{"formula": "LaO6PtSb", "sg": "P312", "case": "biaxially strained by -0.8% in the (0001) plane", "xc": "PBEsol", "calculated direct gap Eg,dir [eV]": 2.537}
{"formula": "GeTiZr", "sg": "P4/nmm", "xc": "PET-OMat-S (machine-learned potential)", "bulk modulus B0 [GPa]": 124}
{"formula": "Mo2ZrN", "sg": "Cmmm", "xc": "PBEsol", "calculated bandgap energy [eV]": 0.00}
{"formula": "Ba2Cl2HgO2", "sg": "C2/m", "xc": "DSH", "calculated bandgap energy [eV]": 6.80}
{"formula": "Al5P2As3", "sg": "I-4m2", "xc": "GFN1-xTB (tight binding)", "softest optical mode frequency at q = 0 (negative if unstable) [cm-1]": 53.68}
{"formula": "CaIn5Pd", "sg": "P4/mmm", "xc": "r²SCAN+SOC", "volume [Å3/atom]": 23.7}
{"formula": "NbO6ScSr2", "sg": "C2/m", "xc": "vdW-DF-cx", "remark": "doubtful: it includes the strain energy of another functional's geometry", "ΔHf [eV atom⁻¹]": -3.47}
{"formula": "AsGa2P", "sg": "P3m1", "case": "shear strain of +2.25% between the [11-20] and [1-100] directions", "xc": "HSE06", "⟨dNN⟩ [angstrom]": 2.394, "shortest bond length from P to its first coordination sphere [angstrom]": 2.376, "d_max from P to its first coordination shell [angstrom]": 2.405}
{"formula": "Al2CuIr", "sg": "P-6m2", "xc": "SOGGA11", "ΔHf [eV atom⁻¹]": -0.40}
{"formula": "PtRh3", "sg": "P4/mmm", "case": "at the lattice parameters of PtAu3", "xc": "PBEsol", "density of states within about 0.2 eV of the Fermi energy [states/eV per atom]": 1.873, "average band velocity magnitude at EF [10⁵ m/s]": 3.149, "Drude plasma energy ħω_p averaged over directions [eV]": 6.768, "free-carrier plasma energy in the ab plane [eV]": 7.042, "Drude plasma energy ħω_p along the c axis [eV]": 6.183, "orientationally averaged ρλ figure of merit [10⁻¹⁶ Ω m²]": 4.673}
{"formula": "GePbTe4", "sg": "I422", "xc": "OFR2", "volume [Å3/atom]": 30.0}
{"formula": "AgAl3NiPt", "sg": "P4mm", "case": "at the lattice parameters of PtNiCuAl3", "xc": "PBEsol", "softest optical mode frequency at q = 0 (negative if unstable) [cm-1]": 85.49}
{"formula": "Al3Co2Ni", "sg": "C2/m", "case": "biaxially strained by -3% in the (001) plane", "xc": "PET-OMat-S (machine-learned potential)", "strain energy [meV atom⁻¹]": 16.15, "average in-plane stress (tensile positive) [GPa]": -7.311}
{"formula": "CuIr2Zn3", "sg": "Cmmm", "case": "at the lattice parameters of Ir2AuZn3", "xc": "PET-OMAD-S (machine-learned potential)", "softest optical mode frequency at q = 0 (negative if unstable) [cm-1]": 50.19}
{"formula": "Al4HfO10Ti", "sg": "Amm2", "xc": "r²SCAN", "ΔHf [eV atom⁻¹]": -3.34}
{"formula": "InGa3P2Sb2", "sg": "P-4m2", "case": "-1% biaxial strain in the (001) plane", "xc": "HSE06", "lattice parameter along the a axis [angstrom]": 4.138, "lattice parameter c [angstrom]": 11.93, "ρ [g cm⁻³]": 5.117, "⟨dNN⟩ [angstrom]": 2.514, "shortest bond length from P to its first coordination sphere [angstrom]": 2.433, "d_max from P to its first coordination shell [angstrom]": 2.557}
{"formula": "LiNaO", "sg": "Cmmm", "xc": "r²SCAN", "remark": "doubtful: the cell and its end members may not have kept one structure", "enthalpy of mixing ΔH_mix from the P42/mnm end members Li2O and Na2O [meV atom⁻¹]": 34.81}
{"formula": "Ag4As4Au3Cu", "sg": "I-42m", "xc": "r²SCAN", "volume [Å3/atom]": 18.6}
{"formula": "RuSe2", "sg": "Pnnm", "xc": "r²SCAN", "volume [Å3/atom]": 18.4, "experimental value": "RuSe2 (Pa-3): volume 17.41 Å³/atom (diffraction)"}
{"formula": "BaIn2Se3Te", "sg": "C2", "xc": "r²SCAN", "volume [Å3/atom]": 33.6}
{"formula": "Mg2SeTe3Zn2", "sg": "R3m", "case": "+2% strain along [11-20], no Poisson relaxation", "xc": "HSE06", "remark": "without LO-TO splitting", "highest optical phonon frequency at Γ [cm-1]": 284}
{"formula": "Al4As4InN", "sg": "Imm2", "xc": "r²SCAN", "volume [Å3/atom]": 20.9}
{"formula": "manganese gallium nitride", "sg": "P4/mmm", "xc": "r²SCAN", "remark": "not the ground state", "volume [Å3/atom]": 12.5, "experimental value": "Mn3GaN (Pm-3m): volume 11.85 Å³/atom (diffraction)"}
{"formula": "RbAgF6", "sg": "R-3m", "case": "at 1.5 GPa", "xc": "TASK", "calculated direct gap Eg,dir [eV]": 1.935}